Sr-Ag-Ga compound SrAg8Ga4 in I4/mmm by DFT (r2SCAN) -> average volume per atom 19.1 A^3/atom
Ac-Ir compound AcIr in Cmcm by DFT (r2SCAN) -> average volume per atom 26.4 A^3/atom
sodium manganese vanadium oxide NaMnVO4 in Pnma by r2SCAN+U -> average volume per atom 12.4 A^3/atom; vs experimental value: volume = 12.49 Å³/atom (293 K, diffraction)
Sr-Ni-Zn compound Sr2NiZn in R3m by r2SCAN+rVV10 -> average volume per atom 30.7 A^3/atom